DFT results

Q: What does rSCAN give for the (11-20) surface of wurtzite GaP (7.7 Å thick layer)?
A: The computed smallest valence-to-conduction band gap at the same k-point is 2.164 eV.
Experimentally, GaP (wurtzite, P63mc) has a band gap of 2.13 eV (nanostructure, 4 K).

Task: estimate the MACE-MPA-0 (machine-learned potential) result for Pt2GeSi (Pmn21).
Answer: G_VRH 53.78 GPa and E_Hill 146.0 GPa

Q: What does revPBE give for an isolated sheet of HfTeS (remark: doubtful: it includes the strain energy of another functional's geometry)?
A: The mixing enthalpy ΔH_mix with respect to HfS2 and HfTe2 in the same 2D structure is 20.61 meV/atom.

Q: What does SevenNet-l3i5+D3(BJ) (machine-learned potential) give for zinc substituting for gallium (Zn(Ga)) in CuAu-I ordered InGaAs2 (1/8 substitution)?
A: The substitutional energy is 0.2 eV.

Task: estimate the revTPSS result for TaPbSe2 (P-6m2) (remark: doubtful).
Answer: average DOS within approximately ±0.4 eV of the Fermi level 0.386 states/eV per atom

Q: What does r²SCAN give for a sheet of Mo2SSe2Te (P21/m) (1 layer) (remark: doubtful)?
A: The CBM depth below vacuum is 3.8 eV.

Task: estimate the revPBE result for the (001) surface of β-Co (8.7 Å thick layer).
Answer: net magnetic moment μ 1.7 μB/atom

Q: What does r²SCAN give for the (110) surface of chalcopyrite AgInSe2 (I-42d) (10.9 Å thick layer)?
A: The CBM depth below vacuum is 4.6 eV.

Q: What does GGA-PBE give for HfZrN2 (P-6m2)?
A: The average DOS within approximately ±0.2 eV of the Fermi level is 0.253 states/eV per atom.

Q: What does DFT-LDA give for the (010) surface of TiCoNi2Al2 (Amm2) (4.1 Å thick layer)?
A: The average DOS within approximately ±0.2 eV of the Fermi level is 0.766 states/eV per atom.

Task: estimate the GGA-PBEsol result for the (100) surface of WMoSi4 (Cmmm) (9.0 Å thick layer).
Answer: average DOS within approximately ±0.2 eV of the Fermi level 0.442 states/eV per atom

Q: What does GGA-PBE give for MgZrRuGa (F-43m)?
A: The average DOS within approximately ±0.4 eV of the Fermi level is 0.579 states/eV per atom.

Task: estimate the DFT-LDA result for InGaSbAs (R3m) (remark: doubtful: it includes the strain energy of another functional's geometry).
Answer: formation energy per atom -0.2 eV/atom

Q: What does GGA-PBEsol give for the (110) surface of Li2PdGa (F-43m) (10.6 Å film)?
A: The mean nearest-neighbour (NN) spacing is 2.532 Å, the slab thickness between the outermost nuclei is 9.152 Å and the minimum distance between any two atoms is 2.474 Å.

Task: estimate the HSE result for a neutral vacant sodium site (Va(Na)) (11-fold site) in hexagonal Na3Bi (P63/mmc) (24 atoms per supercell) (remark: doubtful: a missing or small moment may come from starting with too little spin, or none).
Answer: total spin moment per cell 0.000 μ_B and largest single-site spin moment (m_max) 0.005 μ_B

Task: estimate the GGA-PBE result for germanium substituting for arsenic (Ge(As)) in Li2Mg3As2S (P4/mmm) (1/8 substitution).
Answer: substitutional energy 1.5 eV

Task: estimate the PET-OMat-S (machine-learned potential) result for the (11-20) surface of RuPt (P-6m2) (5.5 Å thick layer).
Answer: surface energy σ 2.3 J/m²

Q: What does GGA-PBEsol give for the (11-20) surface of NaSn2As2 (R-3m) (4.1 Å thick layer)?
A: The electron work function is 4.3 eV.

Q: What does rev-vdW-DF2 give for an isolated sheet of CoPAs2Cl2 (C2) (1L)?
A: The net magnetic moment μ is 0.2 μB/atom.

Q: What does GGA-PBE give for the (100) surface of ZrAgZnC2 (I-4m2) (6.1 Å thick layer)?
A: The electron work function is 3.6 eV.

Task: estimate the r2SCAN+D3(BJ) result for a neutral Sn vacancy (site 1 of 2) in MgSn3O4 (Pmm2) (32-atom cell).
Answer: computed largest gap near E_F 0.913 eV and computed energy separation between the highest filled and lowest empty states 0.000 eV

Task: estimate the GGA-PBEsol result for the (010) surface of Ca2Cu (Pnma) (8.3 Å thick layer).
Answer: surface energy σ 0.7 J/m²

Q: What does PET-OMAD-S (machine-learned potential) give for lead substituting for gallium (Pb(Ga)) (site 3 of 3) in Ga3Al2As4Sb (Cm) (1/9 substitution)?
A: The substitutional energy is 1.4 eV.

Task: estimate the PBE+D3(BJ) result for chlorine substituting for sulfur (Cl(S)) in MgAl2S2Se2 (I41md) (with 25% chlorine).
Answer: computed largest gap near E_F 1.638 eV and computed energy separation between the highest filled and lowest empty states 0.000 eV